crystal; symmetry; system; theory; remark; result; experimental value
Rb3TlNb4N8; P212121; -; r2SCAN meta-GGA; -; magnetic moment 0.00 μB per atom; -
LiLaTiO4; P4/nmm; -; r²SCAN+rVV10; -; formation energy -3.36 eV per atom; -
(111)-oriented silicon with 66.7% F and 33.3% N surface coverage; -; -; VASP (PBE); counted from the hydrogen-terminated face; added surface stress 5.86 N/m; -
(001) CsOs4P3 surface; P4/mmm; same facet, different termination; DFT (PBE); -; surface energy 0.48 J/m²; -
MgNaPtSn; F-43m; -; r2SCAN meta-GGA; -; volume 18.3 Å³ per atom; -
F6HgZn2; P-31m; -; r²SCAN+rVV10; -; formation energy -2.27 eV per atom; -
Cu9Se6Tl2; P4/mmm; -; r²SCAN+rVV10; -; "density 7.80 g/cm³; energy above competing phases 50 meV/atom; cohesive energy 3.60 eV/atom; states at Fermi level 0.32 per eV per atom"; -
La2P; Fm-3m; -; r²SCAN+rVV10; -; calculated band gap 0.00 eV; -
zb-BN layer (thickness d = 3.3 µm, doping N = 7 × 10¹⁵ cm⁻³); -; -; DFT (PBEsol); -; energy above the binaries 0.0 meV per atom; -
B-containing Σ = 5 (210) CSL boundary in Cu; -; -; DFT (PBE); -; "work of separation 2.67 J/m²; segregation energy -1.32 eV per solute; segregation energy of the least bound solute -1.32 eV; boundary expansion 0.416 Å"; -
CsS2Tm; P63/mmc; -; HSE06 hybrid DFT; 4f levels left out; calculated band gap 2.99 eV; -
Br2I4Pb3; R-3m; -; r²SCAN+rVV10; -; volume 40.1 Å³ per atom; -
CsF2Tl; P21/m; -; r2SCAN meta-GGA; -; "density 6.25 g/cm³; energy above competing phases 30 meV/atom; cohesive energy 3.47 eV/atom"; -
CsPt2As2; I4/mmm; (101) surface; r²SCAN+rVV10; perhaps lowered by a distortion; surface energy 0.48 J/m²; -
(0001) CuNTi2 surface; P63/mmc; -; r2SCAN meta-GGA; -; surface energy 1.93 J/m²; -
cesium lithium tungstate; I-4; -; DD-r²SCANH with spin-orbit coupling; -; excess of the least direct gap over the band gap by DD-r2SCANH 0.00 eV; -
NiPtSn2; P-3m1; -; r2SCAN meta-GGA; -; magnetic moment 0.00 μB per atom; -
baddeleyite-type tantalum oxynitride; -; -; r²SCAN, from the elastic constants; -; "longitudinal sound speed of a polycrystal 6.63 km/s; shear sound speed of a polycrystal 3.60 km/s; Debye temperature from the elastic constants 540 K"; -
CsLaO4Ti; Pnma; -; DD-r²SCANH with spin-orbit coupling; -; excess of the least direct gap over the band gap by DD-r2SCANH 0.01 eV; -
Gd2Pt; Pnma; compare: elements; DFT (PBEsol); -; "volume in PBEsol 24.62 Å³ per atom; formation energy in PBEsol -0.859 eV per atom; largest moment on an atom in PBEsol 6.99 μB"; volume 25.52 Å³/atom (diffraction)
LaMg4Pr; F-43m; H in an interstitial position; r2SCAN meta-GGA; 4f moments left out; "binding energy of one added H atom 0.47 eV; volume that one added H atom takes up 3.4 Å³; change of the cell's net moment with one H atom added 0.00 μB"; -
(001) LaNiSb2 surface; P4/nmm; nonmagnetic calculation; r²SCAN+rVV10; -; surface energy 1.11 J/m²; -
cubic GaN, doped with 10^18 cm⁻³ C, grown at 1050 °C with anion share 0; -; -; our DFT code (r²SCAN); -; "Fermi level at 300 K 0.380 eV; acceptor level 0.446 eV"; -
cubic Laves phase terbium dialuminide; -; H in an interstitial position; BEEF-vdW; 4f moments left out; "binding energy of one added H atom -0.28 eV; volume that one added H atom takes up 3.0 Å³; change of the cell's net moment with one H atom added 0.00 μB"; -
F2Mg3Nb6O9; P-3m1; -; r2SCAN meta-GGA; -; formation energy -2.64 eV per atom; -
AlSb:Be (45% AlAs, [Be] = 10^17.4 cm⁻³, growth temperature 900 °C, anion share 0.25); -; -; our DFT code (r²SCAN); an upper limit; log10 of the compensating charge per cm³ 12; -
0.5-micrometre layer of AlIn3As4 containing 1 × 10¹⁵ dopant atoms per cubic centimetre; -; -; DFT (PBEsol); -; energy above the binaries 7.7 meV per atom; -
Cl2F2InRb; P4/mmm; -; r²SCAN+rVV10; -; "density 3.58 g/cm³; energy above competing phases 19 meV/atom; cohesive energy 3.70 eV/atom"; -
unstrained W–10Re; -; -; VASP (PBE) with frozen cores; counted from the easy core; energy of the hard core 110 meV per b; -
Au contact to GaP(110) through H-capped 3-atomic-layer Si; -; -; our DFT code (LDA); -; "electron barrier 1.68 eV; log10 of the density of mid-gap states 13.22 per eV and cm²; work of separation 0.982 J/m²; pinning slope S 0.13"; -
C3Sn3Ti5; R3m; -; r2SCAN meta-GGA; -; "density 6.37 g/cm³; cohesive energy 5.84 eV/atom; states at Fermi level 0.286 per eV per atom"; -
copper(I) hexafluoroarsenate; R-3; -; r2SCAN meta-GGA; -; "density 4.06 g/cm³; energy above competing phases 94 meV/atom; cohesive energy 3.52 eV/atom"; -